## Ga2O2Se (I4/mmm)
MACE-MPA-0 (machine-learned potential) results
remark: doubtful: the cell is unstable against strain in DFT
elastic modulus C11: 185.4 GPa
elastic modulus C12: 143.4 GPa
elastic modulus C13: -3.68 GPa
elastic modulus C33: 96.24 GPa
elastic modulus C44: -40.60 GPa

## Hf2SrBaO6 (P4/mmm), biaxial ε∥ = +2%, (001) plane
revTPSS results
remark: doubtful
harmonic average of the effective mass of holes over crystal directions: 1.253 m₀

## HgCdS2 (P-4m2), +2.25% shear deformation between [110] and [001]
PBEsol results
avg. NN distance rNN: 2.531 Å
shortest Cd–neighbor distance in the first coordination shell: 2.525 Å
longest Cd–neighbour distance in the first coordination sphere: 2.530 Å

## TiO2-II (Pbcn), under uniaxial strain of +1% in the [010] direction
PBEsol results
atomic volume: 10.2 Å³ per atom
expt.: unstrained TiO2 (P42/mnm): volume 10.41 Å³/atom (diffraction)